Simulation summary

In experiments on ZrNi (Cmcm), the volume is 16.65 Å³/atom (diffraction).
Q: What does PET-MAD-S 1.6 (machine-learned potential) give for B33 ZrNi?
A: The mean atomic volume is 16.6 Å³ per atom.

Q: What does CHGNet 0.3.0 (machine-learned potential) give for CdNiO2 (R-3m)?
A: The mean atomic volume is 11.5 Å³ per atom.

Task: estimate the GGA-PBEsol result for YScAlN3 (I4mm) (at 12 GPa).
Answer: mean atomic volume 11.0 Å³ per atom

Q: What does GGA-PBEsol give for Cu₂CdSnO₄ (No. 12)?
A: The enthalpy of formation is -1.08 eV per atom.

Q: What does DFT-LDA give for gamma-MoC (P-6m2)?
A: The mean atomic volume is 9.9 Å³ per atom.

Task: estimate the EAM (force field) result for Mg₂AuCu₃ (No. 166).
Answer: stiffness matrix element C44 33.20 GPa

Q: What does DFT-LDA give for ordered PtGe₀.₁₂₅Si₀.₈₇₅ (No. 6)?
A: The N(E) within ~0.4 eV of E_F is 0.256 states/eV per atom.

Task: estimate the revPBE+D3(BJ) result for Bi₂SSeTe (No. 160) (R3m order with 50% unlike pairs) (remark: doubtful: it includes the strain energy of another functional's geometry).
Answer: enthalpy of formation -0.41 eV per atom

Q: What does GGA-PBE give for MoRu (No. 187) (-1.2% biaxial strain in the (0001) plane)?
A: The N(E) within ~0.2 eV of E_F is 0.855 states/eV per atom, the average v_F is 5.345 10⁵ m/s, the energy relative to the unstrained structure is 7.845 meV atom⁻¹ and the half-trace of the in-plane stress tensor (compression negative) is -7.540 GPa.

Q: What does AM05 give for Ti6BSi2 (P-62m) (+1.5% shear strain between [1-100] and [0001]) (remark: doubtful: it includes the strain energy of another functional's geometry)?
A: The energy relative to the unstrained structure is 1.199 meV atom⁻¹.

Task: estimate the HSEsol result for HfSnO4 (P21212).
Answer: calculated min. direct gap 4.722 eV

Q: What does r²SCAN give for CoRhAl₆ (No. 187)?
A: The calculated energy band gap is 0.00 eV.